Calculated properties

Calculations on monoclinic CaCuGe2O6 in C2/c with r²SCAN+U yield a largest atomic moment of 0.76 μB, a magnetisation of 0.00 T and a lead of parallel spins over the best other order of -4 meV per magnetic atom. As measured, K2SbO2(PO4) (Pnma) has a density of 3.5 g/cm³ (orthorhombic, directly measured density). With r²SCAN, we obtain for orthorhombic K2SbO2(PO4) in Pnma a density of 3.54 g/cm³, an energy above competing phases of -8 meV/atom and a cohesive energy of 4.62 eV/atom. With r²SCAN, at 300 K with vibrations, we obtain for Ge3Si13 in P1 a volume at 300 K with vibrations by r2SCAN of 20.71 Å³ per atom. With Boltzmann equation in r²SCAN, we obtain for pyrite-type GeN2 a share of the lattice thermal conductivity that is tunnelling between modes at 300 K by the Boltzmann equation in r2SCAN of 0.36 %, a ratio of the best direction's lattice thermal conductivity to the worst's at 300 K by the Boltzmann equation in r2SCAN of 1.00, a lattice thermal conductivity in r2SCAN at 300 K in the worst direction of 77.0 W/(m K), a mean width of the phonons, as a share of their frequency, at 300 K by the Boltzmann equation in r2SCAN of 0.49 % and a mean lattice thermal conductivity at 300 K by the Boltzmann equation in r2SCAN of 77.24 W/(m K). Calculations on monoclinic N2O4 in P21/c with HSE yield a computed least direct gap of 4.24 eV. With r²SCAN, we obtain for trigonal Sn3GeO8 in P3221 an electrons' distance to the next band at their edge of 1.79 eV, a holes' least distance to the next band, among the states near their edge of 0.00 eV, a hole mass in the lightest direction of 7.14 mₑ, a hole mass in the heaviest direction of 42.88 mₑ, a distance from the holes' edge to the other spin's of 0.00 eV and a holes' distance to the next band at their edge of 0.02 eV. Calculations on orthorhombic P4S3 in Pnma with DD-r²SCANH yield an excess of the least direct gap over the band gap by DD-r2SCANH of 0.05 eV. With r²SCAN, we obtain for L21 Co2FeAl(110) a surface energy of 2.53 J/m2. Calculations on cubic Pd5Se8 in F-43m (gap: HSE06, wavelength: 193, period: 100, width: 30, height: 225) with Meep, on r²SCAN+rVV10 yield a wire-grid extinction ratio at 193 nm of 36.3 dB and a wire-grid transmittance at 193 nm of 19 %. Calculations on rhombohedral Sm2(CN2)3 in R-3c with Boltzmann equation in r²SCAN yield a share of the lattice thermal conductivity that is tunnelling between modes at 300 K by the Boltzmann equation in r2SCAN of 17.43 %, a ratio of the best direction's lattice thermal conductivity to the worst's at 300 K by the Boltzmann equation in r2SCAN of 1.85, a lattice thermal conductivity in its worst direction at 300 K by the Boltzmann equation in r2SCAN of 1.48 W/(m K), a mean width of the phonons, as a share of their frequency, at 300 K by the Boltzmann equation in r2SCAN of 4.73 % and a mean lattice thermal conductivity in r2SCAN at 300 K of 1.9 W/(m K). With r²SCAN, we obtain for orthorhombic LiIr3(101) in Imm2 a surface energy of 2.40 J/m2. Calculations on hexagonal Tb5MgIn3 in P63/mcm with r²SCAN yield a density of 7.79 g/cm³, an energy above competing phases of 7 meV/atom and a states at Fermi level of 0.64 per eV per atom. Calculations on monoclinic LiHfAu4(20-1) in C2/m with r²SCAN yield a work function of 3.69 eV. With r²SCAN, we obtain for monoclinic Y4MnSe7 in Cm a volume of 25.1 Å³/atom. Experiment gives Rb2PO3F (Pnma) a volume of 17.91 Å³/atom (130 K, diffraction). With HSE06+D3, we obtain for orthorhombic Rb2PO3F in Pnma a volume of 17.6 Å³/atom. Calculations on monoclinic Ca3Al2N4 in C2/c with G0W0@r²SCAN yield a computed excess of the least direct gap over the band gap by G0W0, before the exciton of 0.00 eV.